First-principles data

With DFT (PBE), we obtain for rocksalt ScBi (Fm-3m, #225) a formation energy of -0.68 eV/atom.

Measurements on Mo1 P1 (P-6m2) find a volume of 14.35 Å³/atom (diffraction). Calculations on Mo1 P1 (P-6m2, #187) with r2SCAN meta-GGA yield a volume of 14.4 Å³/atom.

With DFT (PBE), we obtain for TiAl3-type Pd3In (I4/mmm) (started as I4/mmm (form 2)) a density of states within about 0.2 eV of the Fermi level of 0.409 states/eV per atom and a mean Fermi velocity of 6.443 10⁵ m/s.

With DFT (PBE), we obtain for Li3 Pb1 (Fm-3m, #225) an elastic constant C44 of 31.33 GPa and a Poisson's ratio (Hill average) of 0.218.

With PET-OMAD-S (machine-learned potential), we obtain for Cl1 Hg2 P3 (C2/c, #15) (uniaxial [100] strain of -0.8%) a volume of 21.5 Å³/atom.

With PBEsol0, we obtain for GeSiO3 (Amm2) a computed band gap of 4.55 eV.

When MgSiO3 (enstatite, Pbca) is measured, the band gap is 8.8 eV (300 K, normal-incidence specular reflectance). With LAK, we obtain for MgSiO3 (Cm) a computed band gap of 2.49 eV.

With DFT (PBEsol), we obtain for Zr4SiGe3 (Pmm2) a volume of 20.6 Å³/atom.

With DFT-LDA, we obtain for In1 Li1 O2 (R-3m, #166) (remark: without LO-TO splitting) a highest zone-center phonon of 498 cm-1.

With PET-OMAD-S (machine-learned potential), we obtain for Br2 I1 Pb1 Rb1 (P4/mmm, #123) (remark: without LO-TO splitting) a highest zone-center phonon of 96 cm-1.

With DFT (PBEsol), we obtain for Ge2 Hf1 O8 Zr1 (C222, #21) (remark: doubtful) a hole mass (harmonic mean over directions) of 4.659 m_e.

Calculations on Pt3NiSi4 (Pm) with WC yield a density of states within about 0.2 eV of the Fermi level of 0.268 states/eV per atom.